Simulation summary

LuScAl2O6 in Imm2 / PBEsol / crystal density: 6.324 g/cm^3 / mean NN distance: 1.931 Å / a-axis length: 5.148 Å / length of lattice vector b: 7.396 Å / c: 5.101 Å / mean distance between the lutetium site and the 5 closest atoms: 2.232 Å
SrBaRhO$_4$ in I4mm, +2.4% biaxial strain in the (001) plane / revPBE (remark: doubtful) / average DOS within approximately ±0.2 eV of the Fermi level: 0.658 states/eV per atom / spin polarization ratio near the Fermi energy: -37.27 % / maximum spin magnetic moment on a single atom: 0.490 μB
NbMo2ReS8 in Imm2 / PBE+D3(BJ) / longest S bond length in the first coordination shell: 2.446 Å
CaGe$_2$ in I4/mmm / revTPSS / ΔE$_f$: -0.42 eV atom⁻¹
CuAl in Pm$\bar{3}$m / LDA / atomic volume: 12.5 Å3/atom; vs measured: CuAl (C2/m): volume 14.03 Å³/atom (diffraction)
FeB-type LaSi in Pnma / MACE-MPA-0 (machine-learned potential) / atomic volume: 25.2 Å3/atom; vs measured: volume 25.16 Å³/atom (diffraction)
Pd$_3$Nb$_2$Se$_8$ in Pbam, +2% biaxial strain in the (001) plane, other dimensions held / r2SCAN / conduction-band effective mass: 0.57 m_0
PtPdNi$_2$Ge$_4$ in Pm / PET-OMat-S (machine-learned potential) / ΔE$_f$: -0.34 eV atom⁻¹
InAlAsSb in Pmm2, -1.2% biaxial strain in the (001) plane / PET-MAD-S 1.6 (machine-learned potential) / atomic volume: 28.4 Å3/atom
B1 BaTe, -2.4% uniaxial strain along [001] / PBE / crystal density: 5.031 g/cm^3 / mean NN distance: 3.459 Å / minimum distance from Ba to its nearest neighbors: 3.459 Å / longest Ba bond length in the first coordination shell: 3.555 Å / mean transverse normal strain: 0.296 %; vs measured: unstrained BaTe (Fm-3m): density 5.13 g/cm³ (298 K)
RhCo6Ni5 in P3m1 / PET-OMat-S (machine-learned potential) / atomic volume: 11.2 Å3/atom
Mn$_2$IrCu in C2/m / revPBE / maximum spin magnetic moment on a single atom: 2.704 μB
Zr$_2$TaMoC$_4$ in C2/m, +3% biaxial strain in the (100) plane / r2SCAN / atomic volume: 12.3 Å3/atom
NbMnSi in P$\bar{6}$2m, +1.5% biaxial strain in the (0001) plane / PBEsol / out-of-plane strain normal to (0001): -1.940 %
GaAl$_2$Sb$_3$ in P3m1 / PET-OMat-S (machine-learned potential) (remark: without LO-TO splitting) / top zone-centre optical mode: 316 cm-1
cubic PbTiO$_3$, at 10 GPa / r2SCAN (remark: doubtful: the step to a band edge, which was taken from another method's bands, may not hold here) / calculated VBM–CBM gap: 1.83 eV
Ti2TaMoAl12 in P4/mmm / WC / average DOS within approximately ±0.4 eV of the Fermi level: 0.342 states/eV per atom
ScGaMgO$_4$ in R3m / MACE-MPA-0 (machine-learned potential) / compression modulus: 153 GPa
HfMoWTiO$_8$ in Pm / AM05 / atomic volume: 11.4 Å3/atom
zinc-blende GeC in F-43m, +3% biaxial strain in the (001) plane / GW (G₀W₀@PBE) / calculated lowest direct bandgap: 3.746 eV
MgCdZnO$_3$ in P3m1, -2% biaxial strain in the (11-20) plane / PBEsol / a-axis length: 3.068 Å / c: 7.550 Å / crystal density: 6.622 g/cm^3 / mean NN distance: 2.122 Å / minimum distance from O to its nearest neighbors: 2.079 Å / longest O bond length in the first coordination shell: 2.321 Å
BaGa$_2$ZrO$_6$ in P4/mmm / PET-OMat-S (machine-learned potential) / C$_{44}$: 90.80 GPa / Poisson's ratio from the Hill-averaged bulk and shear moduli: 0.272 / longitudinal wave velocity of the polycrystalline aggregate: 6.567 km/s / transverse elastic wave velocity in the polycrystal: 3.675 km/s / Debye temperature (elastic): 535.6 K
HfWCN in P3m1 / PBE / average DOS within approximately ±0.2 eV of the Fermi level: 0.350 states/eV per atom / average electron speed at the Fermi level: 4.077 10⁵ m/s
BaLaSi4 in P2/m / PET-OMAD-S (machine-learned potential) / atomic volume: 22.4 Å3/atom
NiTi in P2$_1$/m, -4.5% biaxial strain in the (010) plane, other dimensions held / PBE / min. optical phonon freq. at Γ (imag. as negative): 160.9 cm-1
HfZrO$_4$ in P$\bar{4}$m2, -1.6% biaxial strain in the (001) plane / PBE / elastic strain energy: 10.67 meV atom⁻¹ / mean in-plane stress σ$_∥$ (positive = tensile): -9.216 GPa
HgTe in P3$_2$21 / GW (G₀W₀@PBE) / calculated VBM–CBM gap: 1.01 eV; vs measured: HgTe (zincblende, F-43m): band gap 0.0 eV (298 K, zero-gap, direct)
Tl$_4$AsF in R$\bar{3}$m, +2% uniaxial strain along [11-20] / PBE / calculated VBM–CBM gap: 0.00 eV
CdZnIn$_4$O$_8$ in F$\bar{4}$3m / PBEsol / conduction-band effective mass: 0.17 m_0
W$_4$S$_5$Se$_3$ in Cm, Cm order with 40% unlike pairs / HSE06@PBE / calculated VBM–CBM gap: 1.27 eV
SrPbAsI in Pmm2, at 2 GPa / PBEsol / atomic volume: 40.9 Å3/atom
AlBN$_2$ in P$\bar{3}$m1 / PBE+D3(BJ) / atomic volume: 12.2 Å3/atom